First-principles data

O₄VZn₂ (C2/m)
functional: GGA-PBEsol
min. internuclear distance: 1.864 angstrom

Cu₃Ni₄Ti (I4/mmm)
functional: GGA-PBEsol
stiffness matrix element C33: 238.0 GPa
stiffness matrix element C44: 109.4 GPa
Poisson's ratio (Voigt–Reuss–Hill average): 0.334
longitudinal sound speed in the polycrystalline material: 5.791 km s⁻¹
transverse wave speed c_T in a polycrystalline solid: 2.892 km s⁻¹
θ_D^el: 431.5 K

Au₂In₂Pd₃Sn (R3m), (112̄0) surface, 8.8 Å film
functional: HSE
calculated band gap E_g: 0.00 eV

YSc2Rh3 (P4/mmm), neutral Sc-on-Y antisite, 24-atom cell, from the pure elements
functional: GGA-PBEsol
E_form: -0.36 eV

Ti3MnO8 (Cm)
functional: HSE
V/N: 11.5 Å³ per atom

HgMgTe₃Zn (Cm), Cd-on-Hg substitution, 1 in 6
functional: r²SCAN
length of lattice vector a: 14.95 angstrom
cell length b: 4.502 angstrom
c: 6.400 angstrom
⟨d⟩ from the doped site to its 4 NNs: 2.832 angstrom
per-atom volume change ΔV/V_0: -0.011 %

ScTl2BiS4 (P2/m)
functional: HSE
calculated widest gap in the density of states around E_F: 1.170 eV
calculated occupied-unoccupied gap: 1.170 eV

Cl₆KLiPd (P312), (112̄0) surface, 9.4 Å film
functional: HISS
remark: doubtful: it includes the strain energy of another functional's geometry
specific surface energy: 0.43 J/m^2

C₂Cr₂V (Cmc2₁)
functional: r²SCAN
V/N: 9.2 Å³ per atom
measured: C2Cr2V (Cmcm): volume 9.27 Å³/atom (diffraction)

AgAs₃Ca₂Cu₄ (P4̄m2)
functional: GGA-PBEsol
D(E) averaged from about 0.4 eV below to about 0.4 eV above E_F: 0.298 states/eV per atom

MgO₆Sc₂Sn (P3̄m1)
functional: MACE-MPA-0 (machine-learned potential)
remark: doubtful: it relaxed to a cell whose proportions differ from the given one's by over 8%
bulk elastic modulus: 53 GPa

nickel germanide (P4/nmm), Cu-on-Ni substitution, 1 in 16
functional: HSE
substitution energy E_sub: 1.13 eV

CoCu₂Sc₃ (Cmmm), neutral Sc vacancy (8-fold site), 24-atom cell, from the pure elements
functional: GGA-PBEsol
E_form: 1.80 eV

InPt₂Ti₂, (100)-oriented film, about 7 Å thick (on the ordered crystal's own axes), with Au for the outermost Pt
functional: HSEsol
calculated band gap E_g: 0.00 eV

CHf₆N (P312)
functional: DFT-LDA
D(E) averaged from about 0.4 eV below to about 0.4 eV above E_F: 0.718 states/eV per atom

Au₆CrPd₂ (C2/m), (100) surface, 11.5 Å film
functional: GGA-PBEsol
remark: not the ground state
D(E) averaged from about 0.2 eV below to about 0.2 eV above E_F: 0.559 states/eV per atom
spin polarization near E_F: 35.78 %
largest local spin magnetic moment μ_spin: 3.417 Bohr magnetons

AlY₂Zn₂, (100)-oriented film, about 10 Å thick (on the ordered crystal's own axes), with Gd for the outermost Y
functional: HSE12s
D(E) averaged from about 0.2 eV below to about 0.2 eV above E_F: 0.636 states/eV per atom
spin polarization near E_F: -11.22 %
largest local spin magnetic moment μ_spin: 7.361 Bohr magnetons

Ba₂MgO₆Se (Fm3̄m)
functional: r²SCAN
electron effective mass: 0.33 m₀

HKSn (Ama2), (100) surface, 14.0 Å film
functional: HSE
electron affinity χ: 2.58 eV

In4AlP4Sb (I-4m2), (100) surface, 4.2 Å film
functional: r²SCAN
electron affinity χ: 3.52 eV

RhPdAs (P-62m)
functional: MACE-MPA-0 (machine-learned potential)
formation energy from the elements: -0.42 eV per atom

Cd₃Mg₃O₈Zn₂ (C2/m), Ga-on-Zn substitution, 1 in 4
functional: r2SCAN+rVV10
calculated widest gap in the density of states around E_F: 1.578 eV
calculated occupied-unoccupied gap: 0.000 eV

rock-salt ScSe (Fm-3m)
functional: GGA-PBEsol
D(E) averaged from about 0.4 eV below to about 0.4 eV above E_F: 0.594 states/eV per atom

germanium ditelluride (C2/c), (001) surface, 20.1 Å film
functional: GGA-PBEsol
workfunction: 5.06 eV

Cd2MgZn5Te8 (Cm)
functional: HSE
harmonic mean of the directional hole effective masses: 0.256 m₀
E_mix (ref. CdZn₃Te₄ and CdMg₃Te₄, both Pmm2): 3.514 meV/atom

Y4SeS2 (R-3m), (11-20) surface, 5.8 Å film
functional: HSE
workfunction: 2.68 eV

FeCo5, (010) film, about 10 Å thick, with Ni for the outermost Co
functional: HSE
calculated band gap E_g: 0.00 eV

Li₆P₂Se₅Te₃ (P1)
functional: GGA-PBEsol
mass density: 3.717 g cm⁻³
mean NN distance: 2.374 angstrom
length of lattice vector a: 6.614 angstrom
cell length b: 7.029 angstrom
c: 8.485 angstrom
average distance from Se to the nearest atom: 2.226 angstrom

AuCa₃Ge₂In₃ (P6̄2m), (101̄0) surface, 19.0 Å film
functional: GGA-PBEsol
specific surface energy: 0.88 J/m^2

Ga₂Pd₇Sc (I4/mmm)
functional: PET-OMAD-S (machine-learned potential)
polycrystalline shear modulus in the Voigt-Reuss-Hill approximation: 44.74 GPa
aggregate Young's modulus Y (VRH): 122.0 GPa
stiffness matrix element C11: 198.3 GPa
stiffness matrix element C12: 124.2 GPa
stiffness matrix element C13: 125.1 GPa
stiffness matrix element C33: 188.4 GPa

ZnWO4 (P2/c), Pt substituting for Zn, 1 in 4
functional: r2SCAN+D3(BJ)-ATM
substitution energy E_sub: 4.73 eV

HgPbSr (P6₃mc)
functional: HSE
remark: doubtful: it includes the strain energy of another functional's geometry
formation energy from the elements: -0.55 eV per atom